DFT results

Within optB86b-vdW, CuI in P63/mmc is found to have a V/N of 27.4 Å³/atom. When CuI (F-43m) is measured, the volume is 27.74 Å³/atom (diffraction). Within r2SCAN with independent particles and r2SCAN's gap, BaCdSbH in P3m1 is found to have an electronic contribution to the relative permittivity at the independent-particle level of 10.21 and a spread in the absorption edge across light polarizations of 0.27 eV. K$_4$HCl$_2$ in R$\bar{3}$m, no. 166 was studied in GGA-PBE, where its density ρ equals 1.53 g/cm3, its signed distance to the hull of all other phases (positive above) equals 39 meV/atom, its crystal binding energy relative to isolated atoms equals 2.39 eV per atom and its DOS at E$_F$ equals 0.12 per eV per atom. Within r2SCAN+rVV10, Ca$_2$TlAsTe$_4$ in Cm, no. 8 is found to have a V/N of 31.6 Å³/atom. Within Boltzmann equation in r2SCAN, BeWN2 in P63mc (temperature: 300) is found to have a Tr(κ$_L$)/3 (r2SCAN, T = 300 K) of 43.5 W/m·K, a mean phonon Γ/ω at 300 K (r2SCAN BTE) of 1.2 % and a fractional contribution of intermode tunnelling to κ$_{ph}$ at T = 300 K from the phonon Boltzmann equation in r2SCAN of 0.0 %. Within r2SCAN+rVV10, La2Ge2Br in I41/amd is found to have a density ρ of 5.83 g/cm3, a signed distance to the hull of all other phases (positive above) of 44 meV/atom, a crystal binding energy relative to isolated atoms of 4.91 eV per atom and a DOS at E$_F$ of 0.30 per eV per atom. ZnKAs in Pnma, no. 62 was studied in the Wannier-Mott model (on r2SCAN's masses and permittivity), where its Wannier-Mott exciton radius equals 85.1 Å and its exciton binding energy E$_b$ (Wannier–Mott model) equals 0.008 eV. barium gallate in Cm, no. 8 was studied in a calculation of effective masses (r2SCAN on HSE06's structure, without spin-orbit coupling), where its absolute VBM offset between spin channels equals 0.00 eV.